## ScB4As5 in I-4
MVS results
computed bandgap: 1.39 eV

## CuInSeS in P1, P1-ordered, unlike-pair fraction 58%
r2SCAN+SOC results
computed bandgap: 0.00 eV
experiment: CuInSeS (alloy, I-42d): band gap 1.2 eV

## Pd3S in Cmcm, +1.5% axial strain in the [100] direction
v2-sregTM results
computed bandgap: 0.00 eV

## thortveitite-type magnesium pyroarsenate in C2/m
hybrid DFT (HSE06) results
computed bandgap: 5.39 eV

## beta-beryllium oxide, [100] axis strained by -3%, remaining dimensions unchanged
hybrid DFT (HSE06) results
computed bandgap: 9.45 eV
experiment: unstrained BeO (P63mc): band gap 10.5 eV

## Ba2BiTaO6 in C2/m, -3% axial strain in the [010] direction
PBE0 results
computed bandgap: 4.03 eV
experiment: Ba2BiTaO6 (R-3): band gap 3.2 eV (film, 40 nm, optical absorption)

## USi3 (uranium trisilicide) in Pm-3m, (001) in-plane biaxial strain of +1.5%
hybrid DFT (HSE06) results
computed bandgap: 0.00 eV
experiment: unstrained USi3 (cubic, Pm-3m): band gap 0 eV (metallic, no gap)

## MnCo3 in P-6m2
hybrid DFT (HSE06) results
computed bandgap: 0.00 eV